Calculated properties

At the DFT (PBE) level, tetragonal ordered Zr₀.₅Ti₀.₅S₂ (space group I-4m2) ((110) biaxial strain, ε = +2%) (remark: doubtful) shows a D(E) averaged from about 0.2 eV below to about 0.2 eV above E_F of 0.082 states/eV per atom. At the DFT (r2SCAN) level, orthorhombic ordered SrHf₀.₅Ti₀.₅O₃ (space group Amm2) (shear strain of +3% between the [001] and [100] directions) shows a strain energy of 3.440 meV/atom and a shear stress σ_s of 2.807 GPa. According to DFT (PBE), tetragonal TiMoAl₆ (space group P4/mmm) (-1% [001] uniaxial strain) has a total density of states (TDOS) at E_F of 0.336 states/eV per atom, a strain energy of 1.163 meV/atom and a uniaxial tensile stress (negative in compression) of -2.400 GPa. At the PBEsol+D3 level, SiO2 (space group P6222) shows a computed minimum direct band gap of 5.829 eV. Measurements on SiO2 (P42/mnm) find an optical gap of 8.75 eV (single crystal, 290 K, optical absorption threshold). At the DFT (PBE) level, monoclinic LaYNb₂O₈ (space group C2) (shear strain of +2.25% between the [001] and [010] directions) shows an average nearest-neighbour interatomic distance of 1.969 Å, a shortest Nb–neighbor distance in the first coordination shell of 1.857 Å and a longest Nb bond length in the first coordination shell of 1.913 Å. At the GFN1-xTB (tight binding) level, NbMoSe4 (space group P-6m2) (+1.5% biaxial strain in the (0001) plane) (remark: doubtful: it relaxed to a cell whose proportions differ from the given one's by over 8%) shows a V/N of 19.3 Å^3/atom. According to DFT (PBE), SnSiO4 (space group P2) (+2% biaxial strain in the (001) plane) has a strain energy of 1.376 meV/atom and a mean in-plane stress (negative in compression) of 0.941 GPa. According to DFT (LDA), TlGaSeTe (space group P-6m2) has a bulk modulus B of 31 GPa. At the DFT (PBE) level, Ba2TiPbO6 (space group P4/mmm) shows a V/N of 14.8 Å^3/atom. According to BLYP, tetragonal HfNbO₄ (space group P-4m2) (+1.5% [100] uniaxial strain) has a V/N of 11.6 Å^3/atom. According to DFT (PBE), a sheet of Bi2Te2S (+1% biaxial strain in its plane) has a VBM depth below vacuum of 5.56 eV. At the rVV10 level, rhombohedral GeSc₂S₂Te₂ (space group R3m) shows an enthalpy of formation of -1.07 eV/atom. At the DFT (PBEsol) level, cubic K₃InCl₆ (space group Fm-3m) (4.5 GPa) shows a conduction-band effective mass of 0.44 m_0. At the DFT (LDA) level, La2PbSnO6 (space group R-3) (-1% biaxial strain in the (0001) plane) shows a strain energy of 2.926 meV/atom and a mean in-plane stress (negative in compression) of -3.070 GPa. At the AM05 level, gallium mononitride (GaN) shows a V/N of 11.3 Å^3/atom. Experiment gives it a volume of 11.52 Å³/atom (diffraction). At the rev-vdW-DF2 level, hexagonal WReSe₄ (space group P-6m2) shows a lattice constant a of 3.308 Å, a lattice parameter c of 12.93 Å, a mass density of 9.296 g/cm³ and an average nearest-neighbour interatomic distance of 2.539 Å. According to r2SCAN+rVV10, hexagonal VMoSe₂Te₂ (space group P-6m2) (remark: doubtful: it includes the strain energy of another functional's geometry) has an enthalpy of formation of -0.53 eV/atom. At the DFT (PBEsol) level, rhombohedral YInAlGaO₆ (space group R3) (+1% biaxial strain in (0001), no Poisson relaxation) shows a conduction-band effective mass of 0.31 m_0. At the MACE-MPA-0 (machine-learned potential) level, hexagonal TaTi₂N₃ (space group P-6m2) shows a bulk modulus B of 315 GPa. At the PBEsol+U level, tetragonal NdMn₂Si₂ (space group I4/mmm) (uniaxial strain ∥ [110]: +2.25%, transverse dimensions constant) shows a D(E) averaged from about 0.2 eV below to about 0.2 eV above E_F of 0.590 states/eV per atom, a DOS spin polarization near E_F of -13.40 % and a largest on-site spin moment of 2.953 μB. In the lab, unstrained NdMn2Si2 (I4/mmm) shows an ordered moment of 2.83 μB (for Nd, 1.6 K, neutron diffraction). At the DFT (PBEsol) level, tetragonal GaAlO₃ (space group I4/mcm) shows a conduction-band effective mass of 0.16 m_0. According to DFT (PBEsol), chalcopyrite AgGaSe2 (space group I-42d) (-0.8% uniaxial strain along [100]) has a V/N of 24.4 Å^3/atom. When unstrained AgGaSe2 (I-42d) is measured, the volume is 24.42 Å³/atom (diffraction). According to DFT (PBE), tetragonal YFe₂B₂ (space group I4/mmm) ((100) biaxial strain, ε = -1.5%) has a net spin moment of 0.26 μB/atom. At the SCAN level, orthorhombic LiAuO (space group Cmme) shows a computed E_gap of 1.35 eV.